Computed values

formula & space group & system & theory & remark & result & lab value \\
\hline
Pb3Si7 & R3m & - & r²SCAN & - & mean atomic volume 26 Å³ per atom & - \\
Sc$_{3}$YIn$_{2}$Ga$_{3}$N$_{9}$ & P31m & -3% strain applied along the [1$\bar{1}$00] axis & GGA-PBEsol & - & CBM effective mass 0.53 mₑ & - \\
BiTeI & - & nanosheet, strained +2% along both in-plane axes & PBE+rVV10L & - & minimum optical phonon frequency ω$_{min}$ at the Γ point (imaginary modes negative) 60.66 cm^-1 & - \\
SrLi$_{4}$CTe & R3m & under 3 GPa & PET-OMat-S (machine-learned potential) & without LO-TO splitting & highest-frequency Γ mode without LO–TO splitting 530 cm^-1 & - \\
rock salt NbC & - & - & r2SCAN+rVV10 & - & density of states N(E) averaged over approximately E$_{F}$ ± 0.2 eV 0.358 states/eV per atom; ⟨v$_{F}$⟩ 8.328 10⁵ m/s; direction-averaged Drude plasma frequency 7.560 eV; orientationally averaged ρλ figure of merit 7.222 10⁻¹⁶ Ω m² & - \\
Ge$_{6}$C$_{5}$ & C2/m & - & MACE-MPA-0 (machine-learned potential) & - & E$_{form}$ 1.1 eV atom⁻¹ & - \\
RuCoAl$_{2}$ & Fm$\bar{3}$m & - & GGA-PBE & - & density of states N(E) averaged over approximately E$_{F}$ ± 0.2 eV 0.516 states/eV per atom; ⟨v$_{F}$⟩ 4.677 10⁵ m/s & - \\
ScCuS$_{2}$ & P3m1 & -0.8% strain applied along the [0001] axis & RPBE & - & mean atomic volume 19 Å³ per atom & unstrained ScCuS2 (P3m1): volume 18.40 Å³/atom (diffraction) \\
TaP & P$\bar{6}$m2 & - & GGA-PBEsol & without LO-TO splitting & highest-frequency Γ mode without LO–TO splitting 367 cm^-1 & TaP (I41md): highest zone-centre phonon 411 cm⁻¹ (single crystal, Raman at room temperature) \\
HfZr$_{2}$N$_{3}$ & P2$_{1}$/m & - & LDA & - & density of states N(E) averaged over approximately E$_{F}$ ± 0.4 eV 0.321 states/eV per atom & - \\
YLuAl2O6 & P-3m1 & (0001) biaxial strain, ε = -0.8% & HSE06@PBE & - & calculated lowest direct band-gap energy E$_{dir}$ 5.755 eV & - \\
TiNbCrN$_{3}$ & P$\bar{3}$m1 & 0% unlike-species pairs, P$\bar{3}$m1 ordering & GGA-PBEsol & - & density of states N(E) averaged over approximately E$_{F}$ ± 0.4 eV 0.475 states/eV per atom; spin polarization ratio near the Fermi energy 17.81 %; largest local magnetic moment (spin contribution) 2.260 Bohr magnetons; total-energy difference E − E(ordered P3m1) 13.02 meV atom⁻¹ & - \\
ScPb2SbS6 & Fm-3m & - & PET-OMAD-S (machine-learned potential) & without LO-TO splitting & highest-frequency Γ mode without LO–TO splitting 421 cm^-1 & - \\
ordered Mg$_{0.5}$Zn$_{0.5}$O & P3m1 & - & GGA-PBEsol & doubtful: it includes the strain energy of another functional's geometry & ΔE (vs. Pmc21 phase) 1.96 meV atom⁻¹ & - \\
Si2GeC & P-4m2 & - & GGA-PBEsol & - & unit-cell parameter a 3.424 Å; unit cell dimension c 5.121 Å; volumetric mass density 3.895 g cm⁻³; average nearest-neighbour interatomic distance 2.063 Å; distance from germanium to the closest atom in its first coordination shell 2.325 Å; longest center-to-vertex distance in the Ge coordination polyhedron 2.325 Å & - \\
MgAl$_{2}$ & P$\bar{3}$m1 & lattice fixed to that of CdAl$_{2}$ & LDA & without LO-TO splitting & highest-frequency Γ mode without LO–TO splitting 259 cm^-1 & - \\
SnGe$_{13}$ & Cm & -3% (010) biaxial strain & GFN1-xTB (tight binding) & - & strain energy 14.72 meV atom⁻¹; ⟨σ$_{∥}$⟩ (tension positive) -2.980 GPa & - \\
Ga$_{2}$AlN$_{3}$ & Cc & -1% (001) biaxial strain & GGA-PBE & - & mean atomic volume 11 Å³ per atom & - \\
rock salt SnSb & Fm$\bar{3}$m & +1% strain applied along the [001] axis & LDA & - & mean atomic volume 28 Å³ per atom & unstrained SnSb (Fm-3m): volume 28.79 Å³/atom (diffraction) \\
ScTlS$_{2}$ & P6$_{3}$/mmc & (10$\bar{1}$0) in-plane biaxial strain of +2.4%, no out-of-plane cell relaxation & GGA-PBE & doubtful & CBM effective mass 1.43 mₑ & - \\
LaYAl2O6 & P-3m1 & - & GGA-PBE & - & calculated band gap E$_{g}$ 3.4 eV & - \\
GaNbTe4 & P2/m & - & MACE-MPA-0 (machine-learned potential) & doubtful: it includes the strain energy of another functional's geometry & E$_{form}$ -0.2 eV atom⁻¹ & - \\
Cu$_{2}$InGaSe$_{4}$ & I$\bar{4}$ & - & PET-OMat-S (machine-learned potential) & - & mean atomic volume 24 Å³ per atom & - \\
SnS & - & nanosheet, lattice fixed to that of PbS & GGA-PBEsol & - & average nearest-neighbour interatomic distance 2.539 Å; height difference Δz between the highest and lowest atoms 2.702 Å; mean distance between the tin site and the 5 closest atoms 2.869 Å & - \\